First-principles data

Calculations on SiSn (P3m1) with GFN1-xTB (tight binding) (remark: without LO-TO splitting) yield a highest optical phonon frequency at Γ of 361 cm-1.
With DFT (r2SCAN), we obtain for Ba2BiNbO6 (R-3) (-1% biaxial strain in the (0001) plane) (remark: without LO-TO splitting) a highest optical phonon frequency at Γ of 765 cm-1.
Calculations on chalcostibite CuS2Sb with HSE06+D3(BJ) (remark: without LO-TO splitting) yield a highest optical phonon frequency at Γ of 372 cm-1. In the lab, CuS2Sb (orthorhombic chalcostibite, Pnma) shows a highest zone-centre phonon of 332 cm⁻¹ (film, Raman spectroscopy).
Calculations on Mo5NbRh2 (P-4m2) with PET-OMAD-S (machine-learned potential) (remark: without LO-TO splitting) yield a highest optical phonon frequency at Γ of 281 cm-1.
With HISS, we obtain for AlGeLa (P-6m2) (remark: without LO-TO splitting) a highest optical phonon frequency at Γ of 368 cm-1. Experimentally, AlGeLa (body-centred tetragonal, I41md) has a highest zone-centre phonon of 353 cm⁻¹ (single crystal, 300 K, polarised Raman).
Calculations on LuMoO4I (C2/m) with DFT (r2SCAN) (remark: without LO-TO splitting) yield a highest optical phonon frequency at Γ of 949 cm-1.
Calculations on BaCdPt4 (F-43m) with PET-OMat-S (machine-learned potential) (remark: without LO-TO splitting) yield a highest optical phonon frequency at Γ of 184 cm-1.
Calculations on Al2AsIn2P3 (R3m) with DFT (PBEsol) (remark: without LO-TO splitting) yield a highest optical phonon frequency at Γ of 435 cm-1.
With HSE12s, we obtain for MgPd2Pt (P4/mmm) (remark: without LO-TO splitting) a highest optical phonon frequency at Γ of 252 cm-1.
With optB88-vdW, we obtain for P2S3 (Pmn2_1) (remark: without LO-TO splitting) a highest optical phonon frequency at Γ of 485 cm-1.
Calculations on LuMgNO (Pmma) with MACE-MPA-0 (machine-learned potential) (remark: without LO-TO splitting) yield a highest optical phonon frequency at Γ of 524 cm-1.
Calculations on As4CdGe2Mg (I-4) with DFT (r2SCAN) (remark: without LO-TO splitting) yield a highest optical phonon frequency at Γ of 293 cm-1.
With DFT (PBEsol), we obtain for AlAs5Ga2In2 (I-4m2) (remark: without LO-TO splitting) a highest optical phonon frequency at Γ of 358 cm-1.
Calculations on GaGeZn4 (Pmmm) with PET-OMat-S (machine-learned potential) (remark: doubtful: it relaxed to a cell whose proportions differ from the given one's by over 8%; without LO-TO splitting) yield a highest optical phonon frequency at Γ of 206 cm-1.
Calculations on NOS2 (P-1) (external pressure of 2 GPa) with r²SCAN+D3(BJ) (remark: without LO-TO splitting) yield a highest optical phonon frequency at Γ of 1194 cm-1.
Calculations on AuPdZr4 (I422) (in the Zr4PdCu lattice) with DFT (r2SCAN) (remark: without LO-TO splitting) yield a highest optical phonon frequency at Γ of 259 cm-1.
With hybrid DFT (HSE06), we obtain for GaLaZn (P6_3/mmc) (remark: without LO-TO splitting) a highest optical phonon frequency at Γ of 193 cm-1.
Calculations on IrMgNbZn (F-43m) with hybrid DFT (HSE06) (remark: without LO-TO splitting) yield a highest optical phonon frequency at Γ of 311 cm-1.
Calculations on wurtzite AsB (P6_3mc) with DFT (PBEsol) (remark: without LO-TO splitting) yield a highest optical phonon frequency at Γ of 702 cm-1. As measured, AsB (zinc blende, F-43m) has a highest zone-centre phonon of 698 cm⁻¹ (single crystal, 294 K, Raman spectroscopy).
Calculations on AgAu5 (P-62m) with EAM (force field) (remark: without LO-TO splitting) yield a highest optical phonon frequency at Γ of 139 cm-1.
Calculations on monoclinic NO2 (P21/c) with r²SCAN+D3(BJ) (remark: without LO-TO splitting) yield a highest optical phonon frequency at Γ of 1797 cm-1. Experiment gives NO2 (Im-3) a highest zone-centre phonon of 1724 cm⁻¹ (Raman).
With DFT-LDA, we obtain for Cd2Pb2SSeTe2 (Pm) (remark: without LO-TO splitting) a highest optical phonon frequency at Γ of 186 cm-1.
Calculations on CdLi2Se3SiTe (Cm) with DFT (r2SCAN) (remark: without LO-TO splitting) yield a highest optical phonon frequency at Γ of 428 cm-1.
Calculations on LaMg4Y (F-43m) (biaxially strained by -3% in the (110) plane) with PET-MAD-S 1.6 (machine-learned potential) (remark: without LO-TO splitting) yield a highest optical phonon frequency at Γ of 339 cm-1.
Calculations on Cd4S3Te (Cm) with DFT (PBEsol) (remark: without LO-TO splitting) yield a highest optical phonon frequency at Γ of 278 cm-1.
With DFT (PBEsol), we obtain for TaNb5S6 (P-31m) (+1% biaxial strain in the (0001) plane) (remark: without LO-TO splitting) a highest optical phonon frequency at Γ of 391 cm-1.
Calculations on AsBi3Ga3In (R3m) (in the InGa3AsSb3 lattice) with DFT (PBEsol) (remark: without LO-TO splitting) yield a highest optical phonon frequency at Γ of 255 cm-1.
Calculations on Hf2S3Te3V (P3m1) with r²SCAN+rVV10 (remark: without LO-TO splitting) yield a highest optical phonon frequency at Γ of 316 cm-1.
Calculations on BaMgPtO3 (C2/m) with DFT (PBEsol) (remark: without LO-TO splitting) yield a highest optical phonon frequency at Γ of 633 cm-1.
Calculations on BiBrCa4Te2 (I4/mmm) (external pressure of 0.5 GPa) with PBEsol0 (remark: without LO-TO splitting) yield a highest optical phonon frequency at Γ of 191 cm-1.
With PET-OMAD-S (machine-learned potential), we obtain for Al2N6Sc3Y (P-3m1) (remark: without LO-TO splitting) a highest optical phonon frequency at Γ of 677 cm-1.
Calculations on C4Mo2TaW (P3m1) with DFT (PBEsol) (remark: without LO-TO splitting) yield a highest optical phonon frequency at Γ of 742 cm-1.